DFT results

TiNbC2 (space group R-3m) by r2SCAN => volume 10.7 Å^3/atom
Li2Mg2Se3 (space group No. 166) by HSE06+D3 => volume 17.9 Å^3/atom
LaH (space group No. 225) by PBEsol => volume 17.3 Å^3/atom
Co2FeAl (space group No. 225) by r2SCAN => volume 11.3 Å^3/atom
ordered Rb0.5Na0.5CdSb (space group No. 164) by r2SCAN+rVV10 => volume 30.4 Å^3/atom
monoclinic NaN3 by PBEsol => volume 14.5 Å^3/atom
Ti2ReC (space group P4/mmm) by r2SCAN => volume 13.3 Å^3/atom
Ag2BeCl6 (space group No. 5) by r2SCAN+rVV10 => volume 21.7 Å^3/atom
rock-salt SnSe (space group Fm-3m) by vdW-DF-cx => volume 26.7 Å^3/atom; vs experimental value: volume 27.27 Å³/atom (diffraction)
NaAg5As (space group P4/nmm) by r2SCAN+rVV10 => volume 18.8 Å^3/atom
LiCaPd2H6 (space group No. 225) by PBEsol => volume 9.2 Å^3/atom
SrIrB (space group No. 64) by r2SCAN => volume 19.7 Å^3/atom